{"formula": "Mn2TlAsTe", "sg": "P4/nmm, No. 129", "xc": "r²SCAN+rVV10", "largest site-resolved magnetic moment [Bohr magnetons]": 4.09, "magnetic polarization J [T]": 0.00, "unsigned degree of spin polarisation at EF [%]": 0.0, "E(lowest non-FM order) − E(FM) [meV per magnetic atom]": -329.5}
{"formula": "Cu2MnBr4", "sg": "I-42m, No. 121", "xc": "r²SCAN+U+rVV10", "remark": "the magnetic order is undecided", "largest site-resolved magnetic moment [Bohr magnetons]": 4.42, "magnetic polarization J [T]": 0.00, "E(lowest non-FM order) − E(FM) [meV per magnetic atom]": 0.0}
{"formula": "Eu2IrPd", "sg": "Fm-3m, No. 225", "xc": "DFT-r2SCAN", "largest site-resolved magnetic moment [Bohr magnetons]": 6.62, "magnetic polarization J [T]": 1.75, "unsigned degree of spin polarisation at EF [%]": 82, "E(lowest non-FM order) − E(FM) [meV per magnetic atom]": 8}
{"formula": "Nd2NiO4", "sg": "I4/mmm, No. 139", "xc": "r²SCAN+U", "remark": "4f moments left out", "largest site-resolved magnetic moment [Bohr magnetons]": 1.59, "magnetic polarization J [T]": 0.00, "E(lowest non-FM order) − E(FM) [meV per magnetic atom]": -153, "measured": "Nd2NiO4 (P42/ncm): ordered moment = 3.2 μB (for Nd, at 1.5 K, by neutron diffraction, on a polycrystal)"}